Computed values

rhombohedral Ag3FeCl6 in R3, no. 146, transition: Néel by r2SCAN linear response => Weiss temperature from linear-response exchange parameters -111 K
orthorhombic V2O5 in C2221, no. 20 by r²SCAN => atomic volume 9.9 Å³ per atom; vs experiment: V2O5 (Pmmn): volume = 12.91 Å³/atom (diffraction)
monoclinic Rb6Fe2O5 in Cm, no. 8 by r²SCAN => computed smallest direct gap 1.86 eV
orthorhombic Sr2CoMnO5 in Ima2, no. 46 by r²SCAN => net magnetization 0.00 μB/atom
monoclinic CsTeSe3 in P21/c, no. 14 by HSE06 => computed smallest direct gap 1.63 eV
orthorhombic Li2EuGe in Pmmn, no. 59 by r²SCAN => net magnetization 1.75 μB/atom
trigonal Y4GeS2Br4 in P-3m1, no. 164 by r²SCAN => net magnetization 0.00 μB/atom
CrNbF6 in I4/mmm by PBE+U => heat of formation -3.16 eV per atom
monoclinic LiC2O4(BF4) in Cm, no. 8 by r²SCAN => density 1.99 g cm⁻³, E_coh 5.41 eV per atom
hexagonal LiBa4SbSe3 in P63/mmc, no. 194 by HSE06 => computed band gap 1.38 eV
Ta3As2Te2 in R3m by r2SCAN+rVV10 => heat of formation -0.53 eV per atom
RhO2H in C2/m by r²SCAN => atomic volume 9.2 Å³ per atom